First-principles data

Crystal; Space group; Case; Functional; Average volume per atom [Å³ per atom]; experiment
Mg2Li; C2/c, No. 15; -; hybrid DFT (HSE06); 21.6; -
TiSiC2; Pmc2_1, No. 26; -; vdW-DF3-opt2; 11.4; -
TiRuAl2; F-43m, No. 216; -; MS2; 14.3; -
SrCaPCl; P3m1, No. 156; -; DFT-LDA; 29.0; -
Sc4Zn3CdSn4; Imm2, No. 44; -; N12; 19.8; -
KAgAlGaS4; I-4, No. 82; -; hybrid DFT (HSE06); 23.8; -
Sr2IrCd; Cm; +2.25% biaxial strain in the (001) plane; hybrid DFT (HSE06); 36.6; -
SrCu2O2; I4_1/amd, No. 141; uniaxial strain ε = -1% along [001]; optB86b-vdW; 14.6; -
LiFeF6; P312; -; hybrid DFT (HSE06); 11.5; -
MoSnS3Se; C2/m; -; DFT (r2SCAN); 23.1; -
TaNi5; F-43m, No. 216; -; hybrid DFT (HSE06); 11.5; -
hexagonal graphite (carbon); -; uniaxial strain ε = +2% along [1-100]; DFT-LDA; 8.7; unstrained C (P63/mmc): volume = 8.82 Å³/atom (diffraction)
Ti2AlN; R3m, No. 160; -; DFT (r2SCAN); 13.1; -
hexagonal GaTe; P63/mmc; -; DFT-LDA; 28.4; GaTe (C2/m): volume = 29.94 Å³/atom (diffraction)
Al2Ga2PAs3; Pmm2, No. 25; -; PET-OMat-S (machine-learned potential); 22.9; -
PbSiAs2; I-42d, No. 122; -; DFT (PBEsol); 24.2; -